Computed values

* La2Ni3Ge in P-6m2: MS0 ΔE_f -0.47 eV atom⁻¹
* W2Ti3C5 in P-6m2: DFT-LDA ΔE_f -0.21 eV atom⁻¹
* TiIrSb in F-43m, at the lattice parameters of TiIrBi: HSE calculated bandgap 1.67 eV; vs measured: unstrained TiIrSb (F-43m): optical gap = 2.4 eV (diffuse reflectance)
* cubic CaF2, uniaxial ε_[110] = +2%, ε_⊥ = 0: r²SCAN static dielectric constant κ 7.6; vs measured: unstrained CaF2 (cubic, Fm-3m): static permittivity = 6.81 (single crystal, 300 K)